- La3Si2N3O4 (Immm), +1.5% biaxial strain in the (001) plane: vdW-DF-cx hole mass (harmonic mean over directions) 1.796 m_e, energy relative to the unstrained cell 4.455 meV/atom, mean in-plane stress, positive in tension 3.832 GPa
- Sn3TeSe3S2 (R3): DFT (PBE) hole mass (harmonic mean over directions) 0.608 m_e
- indium(II) sulfide, 2D sheet, -0.8% uniaxial strain in its plane, at right angles to a shortest lattice vector: PBEsol+D3(BJ) (remark: doubtful) hole mass (harmonic mean over directions) 3.329 m_e
- KLaHf2O6 (No. 25): PBE+U (remark: doubtful) hole mass (harmonic mean over directions) 1.737 m_e
- boron nitride (No. 216), at 1.5 GPa: MS2 hole mass (harmonic mean over directions) 0.522 m_e
- BeHgZn2Te4 (No. 5), +2.4% biaxial strain in the (001) plane, other dimensions held: PBE+D3(BJ) hole mass (harmonic mean over directions) 0.181 m_e, energy relative to the unstrained cell 11.81 meV/atom, mean in-plane stress, positive in tension 2.431 GPa
- wurtzite magnesium telluride, +0.5% biaxial strain in the (0001) plane: DFT (r2SCAN) hole mass (harmonic mean over directions) 0.510 m_e, energy relative to the unstrained cell 0.331 meV/atom, mean in-plane stress, positive in tension 0.336 GPa
- Li8CeO6 (R-3): DFT (PBEsol) hole mass (harmonic mean over directions) 2.059 m_e
- scandium orthoaluminate (No. 155): DFT (r2SCAN) (remark: doubtful) hole mass (harmonic mean over directions) 1.760 m_e
- ordered Hf0.5Zr0.5O2 (No. 59), -2% biaxial strain in the (001) plane: DFT (PBEsol) hole mass (harmonic mean over directions) 1.137 m_e, energy relative to the unstrained cell 17.35 meV/atom, mean in-plane stress, positive in tension -12.63 GPa
- ordered GaP0.5As0.5 (No. 115): WC hole mass (harmonic mean over directions) 0.137 m_e
- ordered Zr0.5Ti0.5O2 (No. 8), -0.8% uniaxial strain along [010]: GLLB-SC (remark: doubtful) hole mass (harmonic mean over directions) 5.331 m_e
- thenardite-type disilver sulfate, -3% biaxial strain in the (100) plane, other dimensions held: DFT (r2SCAN) hole mass (harmonic mean over directions) 1.313 m_e, energy relative to the unstrained cell 16.20 meV/atom, mean in-plane stress, positive in tension -6.281 GPa
- ordered InGa0.5Al0.5O3 (No. 146), +1% uniaxial strain along [0001]: optB88-vdW hole mass (harmonic mean over directions) 1.681 m_e
- ZnPbO2 (No. 99), -3% uniaxial strain along [100]: rev-vdW-DF2 (remark: doubtful) hole mass (harmonic mean over directions) 0.730 m_e
- ordered InTe0.5Se0.5 (No. 160): r2SCAN+D3(BJ) hole mass (harmonic mean over directions) 0.199 m_e, shear modulus (Hill average) 14.06 GPa, Young's modulus (Hill average) 35.27 GPa, elastic constant C11 62.53 GPa, elastic constant C12 19.14 GPa
- LaYAl2O6 (No. 121), -1.5% uniaxial strain along [001]: optB86b-vdW (remark: doubtful) hole mass (harmonic mean over directions) 1.196 m_e
- LaLuAl2O6 (No. 121): DFT (PBEsol) hole mass (harmonic mean over directions) 1.043 m_e
- Al2InN3 (No. 164), -2% biaxial strain in the (0001) plane: PBEsol+D3 hole mass (harmonic mean over directions) 0.668 m_e
- Zn3S2Se (No. 156), -2.4% biaxial strain in the (11-20) plane: DFT-LDA hole mass (harmonic mean over directions) 0.301 m_e
- HfZrI4Cl4 (P2): GLLB-SC (remark: doubtful) hole mass (harmonic mean over directions) 1.169 m_e
- YAlO3 (R3m): DFT (PBE) (remark: doubtful) hole mass (harmonic mean over directions) 1.720 m_e
- Tl2As2SnS6 (P-3): DFT (PBE) hole mass (harmonic mean over directions) 1.127 m_e
- K6ZnS4 (P63mc), +1.5% uniaxial strain along [11-20]: DFT-LDA (remark: doubtful) hole mass (harmonic mean over directions) 1.224 m_e
- κ-Ga2O3 (Pna21): r2SCAN+SOC (remark: doubtful) hole mass (harmonic mean over directions) 1.820 m_e
- γ-tungstia, +3.6% shear strain between [100] and [010]: DFT (PBE) (remark: doubtful) hole mass (harmonic mean over directions) 1.771 m_e
- YBiAl2O6 (I-42m): DFT (PBE) (remark: doubtful) hole mass (harmonic mean over directions) 1.576 m_e
- AgBiO2 (No. 166), +1.5% biaxial strain in the (0001) plane, other dimensions held: DFT (PBE) hole mass (harmonic mean over directions) 1.585 m_e
- PdZnPb2O6 (No. 146): PW91 hole mass (harmonic mean over directions) 1.483 m_e
- chalcopyrite copper thiogallate: rSCAN hole mass (harmonic mean over directions) 0.429 m_e [lab value: hole mass 0.69 m_e (single crystal, Hall-effect analysis)]
- MgZn2O3 (No. 156), +3% biaxial strain in the (0001) plane, other dimensions held: vdW-DF-C09 hole mass (harmonic mean over directions) 0.791 m_e
- germanium(II) selenide, 2D sheet, +3% uniaxial strain along a shortest lattice vector, other dimensions held: DFT-LDA hole mass (harmonic mean over directions) 0.172 m_e, energy relative to the unstrained cell 6.478 meV/atom, uniaxial stress, positive in tension 1.688 N/m